Calculated properties

| crystal | symmetry | case | theory | remark | result | measured |
|---|---|---|---|---|---|---|
| Mo3S3SeTe2 | Cm | 2D sheet, 1-layer-thick film | r2SCAN+D3(BJ) | doubtful | ionization energy 5.0 eV | - |
| rubidium strontium tantalum oxide RbSr2TaO5 | Immm | - | r2SCAN+rVV10 | - | volume per atom 16 Å³/atom | - |
| Al3Ga3PAs2Sb3 | Cm | - | DFT-HSE06 | - | ΔHf -0.4 eV/atom | - |
| K2OsO2Cl4 | I4/mmm | - | DFT-PBEsol | - | theoretical minimum direct band gap 1.622 eV | - |
| ZrSe2Br2 | P-1 | 2D sheet, 2 monolayers | HSE06+D3 | - | theoretical minimum direct band gap 2.258 eV | - |
| intermetallic TaWMo3(010) slab | Cm | film 6.7 angstroms in thickness | DFT-r2SCAN | - | electronic density of states near the Fermi level (within about 0.2 eV) 0.913 states/eV per atom | - |
| intermetallic TiTaW2(110) slab | F-43m | film 11.2 angstroms in thickness | N12 | - | electronic density of states near the Fermi level (within about 0.2 eV) 1.184 states/eV per atom | - |
| Zr4V2C3N3 | P3m1 | - | TM | - | electronic density of states near the Fermi level (within about 0.4 eV) 0.417 states/eV per atom; spin polarization around the Fermi energy 23.70 %; largest atomic spin magnetic moment 1.440 Bohr magnetons | - |
| tin telluride SnTe | Fmmm | - | r2SCAN+rVV10 | - | volume per atom 33 Å³/atom | SnTe (Fm-3m): volume = 31.11 Å³/atom (diffraction) |
| Co3CuNi | Cm | - | HSE12s | - | electronic density of states near the Fermi level (within about 0.4 eV) 0.251 states/eV per atom; spin polarization around the Fermi energy -12.95 %; largest atomic spin magnetic moment 2.514 Bohr magnetons; E_mix (ref. Co4Ni and Cu4Ni, both I4/m) -105.1 meV/atom | - |
| Tl5Te2Br | I4/mcm | - | DFT-r2SCAN | - | a-axis lattice constant 9.126 Å; unit-cell parameter c 13.16 Å | - |
| hafnium titanium molybdenum nitride HfTi3Mo4N4 | I4mm | - | DFT-HSE06 | - | ΔHf -1.1 eV/atom | - |
| Ti3C2Si | P6_3/mmc | substitutional lithium on the titanium site (6-fold site), 16.7% Li doping | DFT-r2SCAN | - | a-axis lattice constant 3.101 Å; mean distance between the dopant and its 6 nearest neighbours 2.315 Å; atomic volume change ΔΩ/Ω0 2.804 % | - |
| intermetallic ScIrGa | Pnma | substitutional germanium on the gallium site, 1/8 substitution | DFT-HSE06 | - | energy of substitution -0.2 eV | - |
| MgPbGeSnSe4 | Imma | - | DFT-r2SCAN | - | volume per atom 25 Å³/atom | - |
| Au3Ag | P-6m2 | (11-20) surface, 5.7 Å film | DFT-PBEsol | - | electronic density of states near the Fermi level (within about 0.2 eV) 0.358 states/eV per atom | - |
| Cs2KRbHg2Te2 | P4_222 | - | DFT-r2SCAN | - | volume per atom 42 Å³/atom | - |
| NbCu2 | P63/mmc | (10-10) surface, 8.4 Å film | r2SCAN+SOC | - | electronic density of states near the Fermi level (within about 0.2 eV) 0.992 states/eV per atom | - |
| barium copper bismuth sulfide Ba2Cu2BiS5 | C2/m | - | DFT-PBEsol | - | volume per atom 23 Å³/atom | - |
| strontium lanthanum cobalt hydride SrLaCoH6 | F-43m | neutral cobalt monovacancy, 36 atoms/cell | DFT-HSE06 | - | electronic density of states near the Fermi level (within about 0.4 eV) 0.077 states/eV per atom; spin polarization around the Fermi energy 99.98 %; largest atomic spin magnetic moment 1.203 Bohr magnetons | - |
| ordered HgSe0.4Te0.6(100) slab | I-4m2 | film 6.8 angstroms in thickness | DFT-PBEsol | - | ionization energy 4.9 eV | - |
| strontium copper oxide SrCu3O4 | Pm-3n | substitutional gallium on the copper site, 1/12 substitution | r2SCAN+SOC | - | energy of substitution -1.7 eV | - |
| IrRhZnAl | P-43m | - | DFT-HSE06 | - | ΔHf -0.9 eV/atom | - |
| Ge3C4 | Cm | substitutional gallium on the germanium site (site 4 of 6), 1/18 substitution | DFT-r2SCAN | doubtful: two programs disagree under PBEsol | a-axis lattice constant 14.56 Å; average nearest-neighbor distance at the doped site 2.162 Å | - |
| lanthanum nickel aluminum germanide La2NiAl4Ge2 | I4/mmm | (100) facet, film 6.3 angstroms in thickness | r2SCAN+rVV10 | - | electronic density of states near the Fermi level (within about 0.2 eV) 0.393 states/eV per atom | - |
| intermetallic Pd3Cu4 | R-3 | substitutional silver on the copper site (next to 8 Cu), 1/16 substitution | DFT-PBEsol | doubtful | electronic density of states near the Fermi level (within about 0.4 eV) 0.599 states/eV per atom | - |
| 6H-ZnS | - | substitutional arsenic on the zinc site (site 2 of 3), 1/24 substitution | DFT-r2SCAN | - | net spin magnetic moment per cell 1 Bohr magnetons; largest atomic spin magnetic moment 0.384 Bohr magnetons | - |
| SrAgTeBr | P4/nmm | - | TPSSh | - | theoretical VBM–CBM gap 1.8 eV | - |
| CaGe3S4 | Pm | neutral hydrogen interstitial, 32-atom supercell, elemental reference states | rVV10 | doubtful: the cells may differ in a second way, such as a distortion that only some of them made, so their differences needn't come from the stated change | formation energy 1.4 eV | - |
| intermetallic Ca5PdAg4(101) slab | P4/mmm | film 3.5 angstroms in thickness | HISS | - | electronic density of states near the Fermi level (within about 0.2 eV) 0.656 states/eV per atom | - |
| Ca2Fe2Ge2N | C2/m | (010) surface, 5.9 Å film | DFT-PBEsol | - | electron work function 3.8 eV | - |
| niobium vanadium carbide Nb2V2C3 | R3m | substitutional boron on the carbon site (site 1 of 3), 1/12 substitution | optB88-vdW | - | electronic density of states near the Fermi level (within about 0.4 eV) 0.618 states/eV per atom | - |